Computed values

Task: estimate the GGA-PBEsol result for Li₂SnGeSe₃S in Cm (biaxially strained by +1.6% in the (100) plane) (remark: without LO-TO splitting).
Answer: highest-frequency Γ mode without LO–TO splitting 350 cm⁻¹

Q: What does r²SCAN give for FeB-type MnB in Pnma (+2% biaxial strain in the (100) plane)?
A: The lattice parameter a is 5.397 Å, the unit-cell parameter b is 3.016 Å, the c is 4.189 Å, the volumetric mass density is 6.405 g/cm³, the mean nearest-neighbour distance is 1.998 Å and the minimum distance from Mn to its nearest neighbors is 2.174 Å.
As measured, MnB (Pnma) has a = 5.56, b = 2.977, c = 4.145 Å (diffraction, on the paper's own axes). As measured, unstrained MnB (orthorhombic, Pnma) has a density of 6.45 g/cm³ (298 K).

Task: estimate the r²SCAN result for GaPS₂Se₂ in P1.
Answer: static dielectric constant κ 8.5

Task: estimate the GGA-PBEsol result for RbLaSSe in R3m.
Answer: Debye temperature ΘD from the average sound velocity 230.3 K

Task: estimate the r²SCAN result for chalcopyrite ZnSiAs2 in I-42d (at 1 GPa).
Answer: volume change -1.250 %

Task: estimate the HSE12 result for GaAlS₂Se in Cm (under biaxial strain of +1% in the (100) plane, other dimensions fixed) (remark: without LO-TO splitting).
Answer: highest-frequency Γ mode without LO–TO splitting 503 cm⁻¹

Task: estimate the PET-OMat-S (machine-learned potential) result for Ca2IrCdC in P4/mmm.
Answer: stiffness matrix element C44 30.85 GPa, VRH Poisson's ratio 0.266, longitudinal sound velocity vl (polycrystalline) 4.508 km/s, S-wave velocity of the polycrystalline material 2.545 km/s and Debye temperature ΘD from the average sound velocity 306.2 K

Q: What does PET-OMat-S (machine-learned potential) give for RuRh₂Pt in I4̄m2 (+1.5% strain along the [001] axis, no transverse cell relaxation) (remark: without LO-TO splitting)?
A: The highest-frequency Γ mode without LO–TO splitting is 192 cm⁻¹.